Crystal, Space group, Case, lab value, Functional, Volume [Å³/atom]
Cs2SiS3, C2/m, -, -, r2SCAN+rVV10, 32
Ba3Ga3SiH, Imm2, -, -, r2SCAN+rVV10, 27
ThIr5, P6/mmm, -, volume 17.51 Å³/atom (diffraction), DFT-PBE, 18
LiTiO(PO4), Pnma, -, volume 10.67 Å³/atom (diffraction), DFT-r2SCAN, 11
Gd2Co3P4, P-4m2, -, -, DFT-r2SCAN, 15
RbGeBr3, Cc, -, RbGeBr3 (Pna21): volume 34.80 Å³/atom (diffraction), r2SCAN+rVV10, 34
cubic antiperovskite Ba3BiN, -, -, -, r2SCAN+rVV10, 34
Mg2In, P-62m, -, -, DFT-r2SCAN, 23
Ce(NH2)N, P-1, nonmagnetic calculation, -, r2SCAN+rVV10, 10
Y2ScO3Br3, C2/m, -, -, DFT-r2SCAN, 20
Pt6P, P4/mmm, -, -, DFT-r2SCAN, 15
ordered Ba0.5Sr0.5Cu2, P6/mmm, -, -, DFT-r2SCAN, 23
CaSnO3, R3c, -, CaSnO3 (Pm-3m): volume 10.97 Å³/atom (diffraction), r2SCAN+rVV10, 13
Sr2MgGe2O7, P-42_1m, -, -, DFT-PBEsol, 15
Li2BaPt2, I4/mmm, -, -, DFT-r2SCAN, 21
GdZrP, I4/mmm, -, -, DFT-r2SCAN, 21